DFT results

At the HSE06 hybrid DFT level, CsRbLi2I4 (space group Imm2) (-1% biaxial strain in the (100) plane) shows a calculated minimum direct band gap of 4.564 eV.

Experiment gives unstrained FePd (CuAuI type, P4/mmm) an ordered moment of 2.85 μB (for Fe). At the r²SCAN+SOC level, tetragonal FePd (space group #141) ((001) biaxial strain, ε = +1%) shows a density of states within about 0.2 eV of the Fermi energy of 0.906 states/eV per atom, a largest atomic spin magnetic moment of 3.230 μB and a maximum absolute m<sub>orb</sub> over all atomic sites of 0.047 μB.

According to HSE06 hybrid DFT, tetragonal AuZn<sub>2</sub>AlTe<sub>4</sub> (space group #121) has a calculated band gap E<sub>g</sub> of 1.64 eV.

According to GFN1-xTB (tight binding), orthorhombic ordered Sn<sub>0.1</sub>Ge<sub>0.3</sub>Si<sub>0.6</sub> (space group #44) ((100) biaxial strain, ε = +3%) (remark: without LO-TO splitting) has a highest phonon wavenumber at q = 0 (without LO–TO splitting) of 404 cm^-1.

According to r2SCAN meta-GGA, rhombohedral Y<sub>3</sub>Tl<sub>3</sub>ZrTe<sub>8</sub> (space group #166) has a theoretical density of 6.095 g/cm3, a mean nearest-neighbour distance of 3.096 Å, a lattice parameter a of 8.723 Å, a unit-cell edge length c of 24.70 Å and an average distance from the Tl site to its 6 nearest neighbors of 3.447 Å.

At the HSE06 hybrid DFT level, rhombohedral ordered Zn<sub>0.5</sub>Mg<sub>0.5</sub>Se<sub>0.25</sub>Te<sub>0.75</sub> (space group #160) (+2% [11-20] uniaxial strain, lateral dimensions fixed) shows a mean nearest-neighbour distance of 2.642 Å, a smallest first-neighbour distance of selenium of 2.486 Å and a longest Se bond length in the first coordination shell of 2.653 Å.

According to r2SCAN meta-GGA, orthorhombic KNaO (space group #64) (remark: doubtful) has a reciprocal of the direction-averaged inverse hole effective mass of 4.049 m_0.

Measurements on unstrained P (orthorhombic A17 black phosphorus, Cmce) find a highest zone-centre phonon of 467 cm⁻¹ (Raman). According to HSE06+D3(BJ), black P (-1.5% uniaxial strain parallel to [100]) (remark: without LO-TO splitting) has a highest phonon wavenumber at q = 0 (without LO–TO splitting) of 504 cm^-1.

According to r²SCAN+rVV10, rhombohedral Na<sub>2</sub>IrNi (space group #160) has a density of states within about 0.2 eV of the Fermi energy of 0.637 states/eV per atom, an average band velocity magnitude at E<sub>F</sub> of 2.108 10⁵ m/s, a spin polarization near the Fermi level of -67.29 % and a largest atomic spin magnetic moment of 0.782 μB.

At the HSE06 hybrid DFT level, tetragonal CaSc<sub>2</sub>Pd<sub>3</sub> (space group #123) shows a K<sub>0</sub> of 80 GPa.

According to TM, AgGa4AlS8 (space group P-42m) (remark: doubtful: the cell isn't fully relaxed) has a volume of 21.1 Å3/atom.

According to DFT (PBEsol), orthorhombic InBNP (space group #26) has a formation enthalpy of -0.16 eV/atom.

In the lab, Fe2NiGa (Fm-3m) shows a volume of 12.07 Å³/atom (diffraction). At the optB88-vdW level, inverse Heusler Fe<sub>2</sub>NiGa shows a volume of 11.8 Å3/atom.

According to HSE06 hybrid DFT, hexagonal Hf<sub>6</sub>NiGe<sub>2</sub> (space group #189) (+1% uniaxial strain parallel to [0001]) has a volume of 19.1 Å3/atom.

At the r2SCAN meta-GGA level, rhombohedral H<sub>4</sub>PbNCl<sub>3</sub> (space group #146) (pressure: 4 GPa) shows a lattice parameter a of 7.226 Å, a unit-cell edge length c of 10.43 Å, a theoretical density of 3.501 g/cm3, a mean nearest-neighbour distance of 1.585 Å, a smallest first-neighbour distance of nitrogen of 1.022 Å and a longest N bond length in the first coordination shell of 1.032 Å.

According to DFT (PBEsol), VZn2 (space group P6/mmm) (remark: not the ground state; doubtful) has an elastic stiffness coefficient c<sub>13</sub> of 70.66 GPa, an elastic stiffness coefficient c<sub>33</sub> of 258.5 GPa, an elastic stiffness coefficient c<sub>44</sub> of 98.23 GPa, a polarization-averaged intraband plasma energy of 2.739 eV, a ħω_p,ab of 1.761 eV and an ω<sub>p</sub> ∥ c of 4.037 eV.